According to r²SCAN, orthorhombic KY₂CuSe₄ [Cmcm] has a V/N of 25.6 Å³ per atom.

According to r2SCAN+rVV10, monoclinic BaS₂ [C2/c] has a V/N of 29.2 Å³ per atom. Experiment gives BaS2 (C2/c) a volume of 29.04 Å³/atom (diffraction).

According to r²SCAN, cubic Ca₃GeN [Pm3̄m] has a V/N of 22.0 Å³ per atom. Experiment gives it a volume of 21.53 Å³/atom (diffraction).

According to r2SCAN+U, Li3FeAl2O6 [C2/m] has a V/N of 8.4 Å³ per atom.